Simulation summary

r²SCAN predicts that AlTi2V2N3 in P6_3/mmc has a mean absorption of a small sphere in water from 400 to 700 nm of 14.0 μm² per μm³.
HSE predicts that Bi2TiO5 in Cmc2_1 has an electronic permittivity of 4.61, a lowest optical vibration at Γ of 52 cm⁻¹ and a highest vibration at Γ, with the longitudinal shift of 918 cm⁻¹.
r²SCAN predicts that Sr5Si2P in I4/mcm has an energy of formation of -0.69 eV/atom.
HSE06 with spin-orbit coupling where it matters, over all directions predicts that ordered Ga0.5Al0.5Sb in P-4m2 has a mean electron mass of 0.15 m_e.
As measured, Al2O3 (R-3c) has a bulk modulus of 239 GPa (powder, X-ray diffraction under hydrostatic compression). r²SCAN+rVV10 predicts that alpha-Al2O3 has a bulk modulus of 259 GPa.
r²SCAN predicts that CdZnTeS in R3m has a lattice thermal conductivity in its best direction at 300 K by the Boltzmann equation in r2SCAN of 2.47 W/(m K).
Measurements on Ca2SiO4 (Pnma) find a volume of 13.72 Å³/atom (diffraction). r²SCAN, at 300 K with vibrations predicts that calcio-olivine (Ca2SiO4) has a volume at 300 K with vibrations by r2SCAN of 13.87 Å³ per atom.
r²SCAN gives AuSi in Cmcm a volume of 19.4 Å³/atom.
r²SCAN+rVV10 gives Mg4MnSe5 in I-4 a density of 3.52 g/cm³, an energy above competing phases of 31 meV/atom and a cohesive energy of 3.76 eV/atom.
r²SCAN predicts that Sc2V3Si4 in P21/c has a density of 4.42 g/cm³, an energy above competing phases of -40 meV/atom, a cohesive energy of 5.30 eV/atom and a states at Fermi level of 0.45 per eV per atom.
r²SCAN+rVV10 gives InGe2Sb in I-42d a volume of 28.7 Å³/atom.
r²SCAN+U predicts that grattarolaite (Fe3O3(PO4)) has a highest vibration at Γ, without the longitudinal shift of 1080 cm⁻¹, a share of the strongest infrared line in the strength of all of 26 %, a strength of the strongest infrared line of 2916 km/mol per formula unit, a strength per volume of all the infrared lines of 87.73 km/mol per Å³ and a frequency of the strongest infrared line of 1080 cm⁻¹.
r²SCAN+rVV10 predicts that SrAg2GeTe4 in I222 has a shear modulus of 13 GPa and a Young's modulus of 34 GPa.
r²SCAN predicts that Na5AsS4Br2 in Amm2 has an electronic permittivity by r2SCAN of 3.27.
r²SCAN gives β-V2N a phonon-limited resistivity at 300 K along the best direction in r2SCAN, with any correction for spin-orbit coupling of 30.49 μΩ cm.
r²SCAN+rVV10 predicts that ZnScGaO4 in P4_322 has a net moment of 0.00 μB/atom.
r²SCAN+U predicts that MnTiO4 in P2_1/c has an energy of formation of -2.55 eV/atom.
r²SCAN predicts that MoSi2-type Hf2Cu in I4/mmm has a density of 12.56 g/cm³, a cohesive energy of 5.69 eV/atom and a states at Fermi level of 0.473 per eV per atom.
r²SCAN gives TiSnO4 in P-42_1m (temperature: 300) a lattice thermal conductivity in its best direction at 300 K by the Boltzmann equation in r2SCAN of 7.95 W/(m K), a mean lattice thermal conductivity with one isotope of each element at 300 K by the Boltzmann equation in r2SCAN of 7.79 W/(m K), a share of the heat-carrying phonons' scattering that is by four-phonon collisions at 300 K by the Boltzmann equation in r2SCAN of 12.2 %, a free path beyond which half of the heat is carried at 300 K by the Boltzmann equation in r2SCAN of 19.1 nm, a lattice thermal conductivity along a at 300 K by the Boltzmann equation in r2SCAN of 7.95 W/(m K) and a lattice thermal conductivity along b at 300 K by the Boltzmann equation in r2SCAN of 7.95 W/(m K).
Meep, on r²SCAN predicts that gersdorffite-P213 (NiAsS) has a wire-grid extinction ratio at 248 nm of 26.7 dB and a wire-grid transmittance at 248 nm of 44 %.
r²SCAN gives TiRuO4 in Cmmm a net moment of 0.00 μB/atom.
HSE gives Ni(BF4)F in C2/c a theoretical least direct gap of 5.81 eV.
In the lab, ZnO2 (Pa-3) shows a formation enthalpy of -300 kJ/mol. r²SCAN predicts that ZnO2 in Pa-3 has an energy of formation of -0.89 eV/atom.
HSE predicts that SnV3O9 in Cc (temperature: 50) (remark: without scattering by spins) has a lattice thermal conductivity in its best direction at 50 K by the Boltzmann equation in HSE06 of 9.02 W/(m K), a mean lattice thermal conductivity with one isotope of each element at 50 K by the Boltzmann equation in HSE06 of 7.74 W/(m K), a lattice thermal conductivity along a at 50 K by the Boltzmann equation in HSE06 of 8.79 W/(m K), a lattice thermal conductivity along b at 50 K by the Boltzmann equation in HSE06 of 7.10 W/(m K) and a lattice thermal conductivity along c at 50 K by the Boltzmann equation in HSE06 of 7.12 W/(m K).
HSE predicts that ScAlCO in P63mc has a theoretical band gap of 2.18 eV.
r²SCAN+rVV10 gives CaAl2S4 in R-3m a shear modulus of 22 GPa and a Young's modulus of 55 GPa.
r²SCAN gives the (10-14) surface of ScWC2 in R-3m a work function of 3.75 eV.
r²SCAN gives GdZnIn2 in C2/m (remark: the magnetic order is undecided) a largest atomic moment of 7.22 μB, a magnetisation of 0.00 T, a size of the spin polarisation at Fermi level of 0.00 % and a lead of parallel spins over the best other order of -1 meV per magnetic atom.
r²SCAN gives the (110) surface of BiIn2O5 in C2/c a work function of 4.99 eV.
When Ca2Ge (P63mc) is measured, the volume is 31.39 Å³/atom (diffraction). r²SCAN+rVV10 gives Ca2Ge in Pnma a volume of 27.4 Å³/atom.
r²SCAN with the coupling to phonons predicts that Ba2Zn in I4/mmm has a Sommerfeld coefficient γ in r2SCAN, with any correction for spin-orbit coupling of 11.96 mJ/(mol K²).
HSE gives Ba2MgH6 in P-3m1 a theoretical least direct gap of 3.98 eV, a theoretical band gap with spin-orbit coupling of 3.89 eV, a density of 4.02 g/cm³ and an energy above competing phases of -21 meV/atom.